Computed values

ordered Sn0.75Si0.25C in No. 187 was studied in HSE06 hybrid DFT (remark: doubtful: it includes the strain energy of another functional's geometry), where its formation enthalpy equals 1.26 eV per atom.

Within MACE-MPA-0 (machine-learned potential), PtGe in P63/mmc is found to have a formation enthalpy of -0.46 eV per atom. As measured, PtGe (Pnma) has a formation enthalpy of -91 kJ/mol (by direct synthesis calorimetry).

Sn3Ge12Pb in No. 156 (uniaxial [11-20] strain of -1%) was studied in r2SCAN meta-GGA, where its cell length a equals 4.189 angstrom, its c-axis lattice parameter equals 27.58 angstrom, its density equals 5.726 g/cm³, its mean nearest-neighbour distance equals 2.522 angstrom, its distance from lead to the closest atom in its first coordination shell equals 2.645 angstrom and its maximum first-shell Pb–neighbour separation r_max equals 2.700 angstrom.

ordered Al0.5Ga0.5Te in No. 8 (biaxial ε_∥ = +1.5%, (001) plane) was studied in TM (remark: doubtful), where its average electron effective mass equals 0.29 m_e.

Within r2SCAN meta-GGA, Ca2HFBr2 in No. 115 is found to have a formation enthalpy of -2.47 eV per atom.

Within r2SCAN meta-GGA, B20 CrGe (uniaxial [111] strain of +0.75%) (remark: doubtful) is found to have an atomic volume of 13.9 Å³ per atom.

Within r2SCAN meta-GGA, LiAcFeH6 in P3m1 (-1.5% uniaxial strain along [0001]) is found to have an average electron effective mass of 0.95 m_e.

RbTiBr3 in No. 194 ((11-20) in-plane biaxial strain of -2.4%, no out-of-plane cell relaxation) was studied in DFT (PBEsol) (remark: doubtful), where its spin polarisation of the electronic states near the Fermi level equals 71.60 %.

Pt5Cd in No. 65 was studied in DFT (PBEsol), where its R at 589 nm equals 70.06 %, its refractive index at 589 nm equals 2.211 and its extinction coefficient at 193 nm equals 1.611.

Fe5Pb in P-3m1 was studied in AM05, where its total magnetic moment per atom equals 2.02 μB per atom.

CdScPS in No. 160 (cell parameters taken from CdInPS) was studied in r2SCAN meta-GGA, where its theoretical VBM–CBM gap equals 2.30 eV.

V2TiReS8 in No. 6 was studied in r2SCAN meta-GGA, where its theoretical VBM–CBM gap equals 0.00 eV.

Within DFT-LDA, BaHfSb2O8 in No. 12 ((001) in-plane biaxial strain of +1.5%, no out-of-plane cell relaxation) is found to have an average electron effective mass of 0.45 m_e.

Within DFT (PBEsol), ScRhInAl4 in No. 123 (remark: without LO-TO splitting) is found to have a highest phonon wavenumber at q = 0 (without LO–TO splitting) of 362 cm⁻¹.

Within DFT (PBEsol), In2Au4BiSb in No. 38 is found to have an atomic volume of 21.7 Å³ per atom.

Sr3Fe2O4Br2 in No. 139 was studied in PET-OMat-S (machine-learned potential), where its atomic volume equals 19.3 Å³ per atom.